- D022 titanium trialuminide (#139): vdW-DF2 a-axis length 3.871 angstrom, c-axis length 8.711 angstrom [measured: a = 3.83, c = 8.57 Å (D022)]
- GdAgGe (P-62m): B3LYP a-axis length 7.339 angstrom, c-axis length 4.293 angstrom [measured: a = 7.154, c = 4.237 Å (single crystal, single-crystal X-ray diffraction)]
- ZnTe (F-43m), on the r2SCAN+rVV10 structure: QSGW with the vertex calculated band gap 2.81 eV [measured: band gap 2.25 eV (cubic, 300 K)]
- Na2In2GeSe6 (#9): HSE06+D3 a-axis length 12.655 angstrom, lattice constant b 7.864 angstrom, c-axis length 12.659 angstrom, beta 109.34 deg
- FeAl (Pm-3m): r2SCAN+rVV10 cohesive energy E_coh 4.53 eV atom⁻¹
- bcc chromium: HSE06+D3 μ_spin(Cr) 3.07 μB [measured: ordered moment 0.59 μB (bcc, spin-density-wave antiferromagnet, for Cr)]
- EuIr2Si2 (I4/mmm): AM05 μ_spin(Eu) 6.56 μB
- Li2ZnSnSe4 (#7): DFT-HSE06 formation energy from the elements -0.94 eV atom⁻¹
- siderite (FeCO3) (R-3c): r2SCAN+rVV10 isotropic modulus of rigidity 48.5 GPa, aggregate Young's modulus 129 GPa, orientation-averaged Poisson's ratio 0.335, elastic stiffness constant C11 237 GPa, elastic stiffness constant C12 124 GPa, elastic stiffness constant C13 87.7 GPa [measured: shear modulus 51 GPa (siderite, isotropic polycrystalline average), Poisson's ratio 0.32 (siderite, isotropic polycrystalline average), C11 229 GPa (by Brillouin spectroscopy), C12 112 GPa (by Brillouin spectroscopy), C13 75 GPa (by Brillouin spectroscopy); FeCO3 (siderite, R-3c): Young's modulus 125 GPa (film, 298 K, average, polycrystalline corrosion scale grown on carbon steel, Vickers micro-indentation)]
- NaOsO3 (#62): DFT-HSE06 bulk modulus B 171 GPa [measured: bulk modulus 152 GPa (orthorhombic perovskite, synchrotron XRD compression to 41 GPa)]
- Co3O4 (Fd-3m): DFT-r2SCAN (remark: the highest polar mode's) zone-centre transverse optical phonon frequency 653 cm^-1
- L10 PtHg: revPBE+D3 longitudinal sound speed cl 3.52 km s⁻¹, transverse acoustic velocity 1.56 km s⁻¹, Debye temperature θD 202 K [measured: PtHg (phase not stated): Debye temperature 206 K (from two-phase Hg63Pt37 sample, Mössbauer recoil-free fraction)]